Calculations on GaCsSe₂-mC64 with r²SCAN+rVV10 yield a shear modulus of 13 GPa and a Young's modulus of 34 GPa.
Calculations on LiFeSb2O7 (space group C2221) with r²SCAN+U yield a shear modulus of 115 GPa and a Young's modulus of 288 GPa.
Calculations on HfWMoC₂N₂H₂ (space group P3m1, trigonal) with r²SCAN+rVV10 yield a shear modulus of 100 GPa and a Young's modulus of 242 GPa.
Calculations on Hf₂KS₄ (space group P2₁/m, monoclinic) with PBEsol yield a shear modulus of 23 GPa and a Young's modulus of 58 GPa.
With r²SCAN, we obtain for GaIn₁₂Ag₅Zr₃₀ (space group I422, tetragonal) a shear modulus of 46 GPa and a Young's modulus of 120 GPa.
Calculations on NaKB₂Te₂O₁₀ (space group Pna2₁, orthorhombic) with r²SCAN yield a shear modulus of 87 GPa and a Young's modulus of 208 GPa.
With r²SCAN, we obtain for Zr3Fe2Ge2Si (space group Cmcm) a shear modulus of 81 GPa and a Young's modulus of 203 GPa.
With LDA, we obtain for Nb₉K₄O₁₆ (space group Fmm2, orthorhombic) a shear modulus of 75 GPa and a Young's modulus of 193 GPa.
With r²SCAN, we obtain for SnCo₂Sb (space group P6̄m2, hexagonal) a shear modulus of 61 GPa and a Young's modulus of 155 GPa.
Calculations on AlTc₂V₃ (space group Cmmm, orthorhombic) with r²SCAN yield a shear modulus of 96 GPa and a Young's modulus of 249 GPa.
With r²SCAN+rVV10, we obtain for HfCs₁₂SiTe₂F₁₆ (space group P3̄m1, trigonal) a shear modulus of 13 GPa and a Young's modulus of 33 GPa.
Calculations on yttrium nickelate (YNiO₃) (space group P2₁/c, monoclinic) with r²SCAN+U yield a shear modulus of 88 GPa and a Young's modulus of 229 GPa.
With r²SCAN, we obtain for SrTl₂O₄ (space group Pnma, orthorhombic) a shear modulus of 45 GPa and a Young's modulus of 119 GPa.
With r²SCAN, we obtain for TaMgLaSrO₆ (space group Pc, monoclinic) a shear modulus of 83 GPa and a Young's modulus of 210 GPa.
With r²SCAN, we obtain for lutetium scandate (LuScO₃) (space group Ibca, orthorhombic) a shear modulus of 80 GPa and a Young's modulus of 207 GPa.
With r²SCAN+U, we obtain for Cu₂CaO₄ (space group I4₁/a, tetragonal) a shear modulus of 59 GPa and a Young's modulus of 153 GPa.
With r²SCAN, we obtain for Zr₂InN₂ (space group P4/nmm, tetragonal) a shear modulus of 52 GPa and a Young's modulus of 137 GPa.
With r²SCAN+rVV10, we obtain for Cd₃Bi₂OF₁₀ (space group C2, monoclinic) a shear modulus of 33 GPa and a Young's modulus of 89 GPa.
With r²SCAN+rVV10, we obtain for In₃AuAg₂O₆ (space group C2/m, monoclinic) a shear modulus of 33 GPa and a Young's modulus of 91 GPa.
With r²SCAN+rVV10, we obtain for V₂O₁₁S₂ (space group C2, monoclinic) a shear modulus of 33 GPa and a Young's modulus of 80 GPa.
With r²SCAN+rVV10, we obtain for NaCa3AlAs2Se2 (space group P2/m) a shear modulus of 33 GPa and a Young's modulus of 81 GPa.
Calculations on Cd₇Tl₂Te₁₀ (space group C2, monoclinic) with r²SCAN+rVV10 yield a shear modulus of 13 GPa and a Young's modulus of 34 GPa.
Calculations on calcium stannate (CaSnO₃) (space group Pnma, orthorhombic) with r²SCAN yield a shear modulus of 89 GPa and a Young's modulus of 227 GPa. In the lab, it shows a shear modulus of 88 GPa (powder, ultrasonic interferometry).
Calculations on Pd₄CsGe₂Si (space group P4/mmm, tetragonal) with r²SCAN yield a shear modulus of 25 GPa and a Young's modulus of 65 GPa.
With r²SCAN, we obtain for Hf₆Ge₅ (space group Ibam, orthorhombic) a shear modulus of 83 GPa and a Young's modulus of 207 GPa.
With r²SCAN, we obtain for YPd5Si (space group P4/mmm) a shear modulus of 60 GPa and a Young's modulus of 160 GPa.
Calculations on AgMo3O10 (space group P2/c) with r²SCAN+U yield a shear modulus of 25 GPa and a Young's modulus of 63 GPa.
With r²SCAN+U, we obtain for Mn₃Ge₂O₂₅P₆ (space group R3̄, rhombohedral) a shear modulus of 55 GPa and a Young's modulus of 129 GPa.
With r²SCAN+U, we obtain for CrAl₃O₆ (space group R3, rhombohedral) a shear modulus of 152 GPa and a Young's modulus of 380 GPa.
Calculations on Al₃Ni₂Co₃ (space group P4/mmm, tetragonal) with r²SCAN yield a shear modulus of 94 GPa and a Young's modulus of 239 GPa.
With r²SCAN, we obtain for SmPd6Ge4 (space group P-6m2) a shear modulus of 46 GPa and a Young's modulus of 124 GPa.
With r²SCAN, we obtain for ZrHf₂CN₂ (space group P6₃/mmc, hexagonal) a shear modulus of 193 GPa and a Young's modulus of 465 GPa.